Simulation summary

Calculations on tetragonal SrCuSeF (P4/nmm, no. 129) (uniaxially strained by +2% along [110], zero transverse strain) with WC yield a calculated min. direct gap of 0.977 eV. When SrCuSeF (P4/nmm) is measured, the band gap is 2.8 eV (film, UV-vis-NIR optical transmission). With HSE06+D3, we obtain for monoclinic AuPS$_2$ (Pm, no. 6) ((100)-plane biaxial strain: -1%) a calculated min. direct gap of 1.781 eV, a strain-induced change in total energy of 1.876 meV/atom and an average in-plane stress (tensile positive) of -1.285 GPa. With CAM-B3LYP, we obtain for monoclinic Mg$_2$Sn$_2$Se$_3$Te (Cm, no. 8) ((100)-plane biaxial strain: -3%, cell clamped out of plane) a calculated min. direct gap of 2.985 eV. Calculations on behierite (BTaO$_4$) with HSE06 yield a calculated min. direct gap of 5.234 eV. With optB88-vdW, we obtain for InS (R-3m) (-2% biaxial strain in the (0001) plane) a calculated min. direct gap of 1.044 eV. In experiments on unstrained InS (orthorhombic, Pnnm), the smallest direct gap is 2.58 eV (single crystal, 10 K, optical absorption). Calculations on tetragonal Ba$_2$ScO$_3$F (P4/nmm, no. 129) (-0.8% uniaxial strain parallel to [001]) with HSEsol yield a calculated min. direct gap of 5.211 eV, a strain-induced change in total energy of 0.340 meV/atom and a uniaxial stress σ (positive in tension) of -0.874 GPa. With r2SCANh, we obtain for monoclinic Cd$_2$HfO$_4$ (cadmium hafnium oxide) (C2/m, no. 12) a calculated min. direct gap of 3.164 eV. Calculations on monoclinic Hf$_2$PtSe$_3$STe$_2$ (Cm, no. 8) ((001)-plane biaxial strain: +2%) with HSE06+D3(BJ) yield a calculated min. direct gap of 1.172 eV. With PBEsol, we obtain for Li2BaSe2 (P-3m1) (on the lattice of Li2BaS2) a calculated min. direct gap of 2.583 eV. With DD-RSH-CAM+SOC, we obtain for Na2Ta2SeS3 (P3m1) a calculated min. direct gap of 1.441 eV. With HSE06, we obtain for Rh2O3(II)-type In$_2$O$_3$ a calculated min. direct gap of 2.530 eV. Measurements on In2O3 (cubic, Ia-3) find a band gap of 2.8 eV. Calculations on tetragonal GaBP$_2$ (P$\bar{4}$m2, no. 115) with HSE06 yield a calculated min. direct gap of 1.453 eV and a m$_h$* (harmonic average over directions) of 0.258 m₀. Calculations on tetragonal GeO$_2$ (uniaxially strained by +2% along [001], zero transverse strain) with HSE06 yield a calculated min. direct gap of 3.300 eV. When unstrained GeO2 (rutile, P42/mnm) is measured, the band gap is 4.6 eV (single crystal, spectroscopic ellipsometry). With rSCAN, we obtain for orthorhombic GaAl$_2$P$_2$As (Imm2, no. 44) a calculated min. direct gap of 1.956 eV. Calculations on monoclinic Al$_2$GaB$_2$P$_5$ (Cm, no. 8) (+3% uniaxial strain parallel to [010]) with rSCAN yield a calculated min. direct gap of 0.995 eV. With DD-RSH-CAM, we obtain for rhombohedral InGa$_2$AlO$_6$ (indium gallium aluminum oxide) (R$\bar{3}$, no. 148) ((0001)-plane biaxial strain: -0.75%) a calculated min. direct gap of 6.429 eV. With HSE06, we obtain for cubic perovskite CsMgCl$_3$ (under an applied pressure of 4 GPa) a calculated min. direct gap of 6.196 eV. Measurements on CsMgCl3 (P63/mmc) at ambient pressure find a band gap of 8.5 eV. With B3PW91, we obtain for rhombohedral Mg$_2$InAl$_3$O$_8$ (magnesium indium aluminum oxide) (R$\bar{3}$m, no. 166) a calculated min. direct gap of 5.724 eV. With HSE06+D3(BJ), we obtain for trigonal ZrTiSnS$_6$ (zirconium titanium tin sulfide) (P3m1, no. 156) (-1% uniaxial strain parallel to [11$\bar{2}$0]) a calculated min. direct gap of 1.198 eV, a strain-induced change in total energy of 0.945 meV/atom and a uniaxial stress σ (positive in tension) of -1.491 GPa. Calculations on delta-TaNO ((001)-plane biaxial strain: -3%) with TASK yield a calculated min. direct gap of 2.988 eV. In the lab, unstrained TaNO (C2/m) shows a smallest direct gap of 2.59 eV (powder, optical). With HSE06, we obtain for SnCdZn6Se8 (P-42m) a calculated min. direct gap of 1.756 eV. With PBEsol, we obtain for rhombohedral Cd$_2$Hg$_2$ZnS$_5$ (cadmium mercury zinc sulfide) (R3m, no. 160) a calculated min. direct gap of 0.182 eV. With r²SCAN, we obtain for monoclinic Rb$_2$TeBr$_3$Cl$_3$ (Cm, no. 8) a calculated min. direct gap of 2.697 eV. Calculations on rhombohedral Al$_4$PAsSb$_2$ (R3m, no. 160) (+3.6% shear deformation between [1$\bar{1}$00] and [11$\bar{2}$0]) with optB86b-vdW yield a calculated min. direct gap of 0.298 eV.